DFT-LDA gives Pb [Fm-3m] a near-Fermi-level density of states (DOS, window half-width ≈ 0.2 eV) of 0.480 states/eV per atom, an average Fermi velocity of 14.68 10⁵ m/s, a GH of 13.44 GPa, a VRH Young's modulus of 37.19 GPa, an elastic stiffness constant C11 of 62.25 GPa and an elastic stiffness constant C12 of 48.76 GPa. When Pb (Fm-3m) is measured, the shear modulus is 5.4 GPa, the Young's modulus is 16 GPa (fcc, 298 K), the C11 is 48 GPa (fcc, single crystal) and the C12 is 39.2 GPa (fcc, 298 K).
DD-RSH-CAM gives Ga2AlP2As [I-4m2] (-2.25% biaxial strain in the (001) plane) a computed electronic band gap of 1.88 eV.
r²SCAN predicts that PtCu3 [Pm-3m] (-1.2% biaxial strain in the (001) plane) (remark: doubtful) has an average Fermi velocity of 6.130 10⁵ m/s.
r²SCAN gives BaScCuTe3 [Cmcm] (remark: without LO-TO splitting) a highest Γ-point phonon frequency of 213 cm-1.
r²SCAN gives NbCo5 [Cmmm] (on the lattice of NbIr5) a near-Fermi-level density of states (DOS, window half-width ≈ 0.2 eV) of 0.967 states/eV per atom, a spin polarization P close to the Fermi level of -10.62 % and a largest local magnetic moment (spin contribution) of 1.929 μ_B.
DFT-LDA predicts that D022 VNi3 (-0.75% biaxial strain in the (001) plane) has a near-Fermi-level density of states (DOS, window half-width ≈ 0.2 eV) of 0.680 states/eV per atom and an average Fermi velocity of 2.724 10⁵ m/s.
N12-SX gives Ti2TaVC4 [P2/m] a computed electronic band gap of 0.00 eV.
r²SCAN predicts that Sc2InGaN4 [R3m] (+2.4% uniaxial strain along [0001]) has a ΔE vs. the undeformed cell of 7.638 meV/atom and a uniaxial stress σ (positive in tension) of 9.352 GPa.
HISS+SOC gives Tl2SnCd2Te4 [C2/m] (on the lattice of Tl2SnZn2Te4) a computed direct band gap of 1.386 eV.
r²SCAN predicts that Ba2Mg2Al5Ga [C222] has a formation energy of -0.25 eV/atom.
GGA-PBEsol predicts that chalcopyrite AgAlSe2 (+2% uniaxial strain along [100]) has a cell volume per atom of 24.1 Å3/atom. As measured, unstrained AgAlSe2 (I-42d) has a volume of 23.83 Å³/atom (diffraction).
r²SCAN gives Ca2InSbO6 [C2/m] (+1.6% biaxial strain in the (100) plane) a lowest optical phonon frequency at Γ (imaginary shown as negative) of 52.13 cm-1, an average ε∞ of 3.911 and a mean long-wavelength refractive index of 1.978.